First-principles data

## Rh3VAs4 [Pm]
LDA results
calculated bandgap: 0.00 eV

## In2Si2O7 [C2/m], -1.6% uniaxial strain along [001]
HSE06 results
volume: 11.9 A^3/atom
experimental value: unstrained In2Si2O7 (C2/m): volume = 11.89 Å³/atom (300 K, diffraction)

## Na3VTe4 [R3m], under 6 GPa
sX-LDA results
volume: 24.3 A^3/atom

## Cd5Hg3S8 [P3m1], +1.6% biaxial strain in (11-20), no Poisson relaxation
HSE06 results
calculated bandgap: 1.14 eV

## NaBiSTe [R3m]
r2SCAN results
conduction-band effective mass: 0.20 m_0

## IrCu6 [C2/m]
HSE06 results
remark: doubtful: it includes the strain energy of another functional's geometry
ΔEf: 0.08 eV/atom

## Lu2GaSi2 [Immm]
r2SCAN+SOC results
remark: doubtful: it includes the strain energy of another functional's geometry
ΔEf: -0.71 eV/atom

## Al8N4AsP3 [Cm], +0.75% uniaxial strain along [010]
HSE06 results
volume: 14.8 A^3/atom

## W4S3Se5 [Pm], +1.6% biaxial strain in the (001) plane
MS2 results
hole effective mass (harmonic mean over directions): 0.720 m_0

## W2Ta2S5Te3 [P3m1]
HLE17 results
density of states within about 0.4 eV of the Fermi energy: 0.444 states/eV per atom

## ScIn3AlN5 [R3m]
HSE06 results
conduction-band effective mass: 0.19 m_0

## Ru2RhNiAl4 [P4mm]
r2SCAN results
D_calc: 7.585 g/cm^3
mean nearest-neighbour (NN) spacing: 2.534 Å
a-axis lattice constant: 2.977 Å
unit-cell edge length c: 11.65 Å
average distance from the Rh site to its 14 nearest neighbors: 2.746 Å

## Co2GaGe [Fm-3m], same cell size and shape as Co2AlGe
r2SCAN results
Debye temperature (elastic): 395.4 K

## C5H3I2N [Fmm2]
r2SCAN+rVV10 results
calculated bandgap: 3.12 eV

## palladium monotelluride [F-43m]
PET-OMAD-S (machine-learned potential) results
ΔEf: -0.09 eV/atom
experimental value: PdTe (P63/mmc): formation enthalpy = -9 kcal/mol, or -0.195 eV/atom (298 K)

## Cs2CdPb [Cmcm]
r2SCAN results
ΔEf: -0.29 eV/atom

## Hg2SiSe4 [I-42m], same cell size and shape as Hg2SiS4
HSE06 results
bulk modulus K: 50 GPa

## Ti5Fe4Au [P4/mmm]
optB88-vdW results
ΔEf: -0.44 eV/atom

## BaYSe2F [P4/mmm]
CAM-B3LYP results
calculated bandgap: 5.22 eV

## V4InAlC2 [P-6m2]
PBEsol results
ΔEf: -0.51 eV/atom

## CH3SiNO [Pnma], (001) biaxial strain, ε = +2%
HSE06+D3 results
a-axis lattice constant: 8.096 Å
b lattice parameter: 6.712 Å
unit-cell edge length c: 6.923 Å
D_calc: 1.291 g/cm^3
mean nearest-neighbour (NN) spacing: 1.349 Å
shortest N–neighbor distance in the first coordination shell: 1.192 Å
experimental value: CH3SiNO (Pnma): a = 7.96, b = 6.52, c = 7.1 Å (single crystal, 138 K, single-crystal X-ray diffraction, on the paper's own axes)

## SnGe4Si7 [P3m1], (0001) biaxial strain, ε = -1.5%
vdW-DF2 results
volume: 23.5 A^3/atom

## Mg4SnS2Se3 [R-3m]
PET-OMat-S (machine-learned potential) results
volume: 21.1 A^3/atom

## HfTaCoSi2 [I-4m2]
PBEsol results
remark: doubtful
MAE per atom (> 0 for easy axis): 0.046 meV atom⁻¹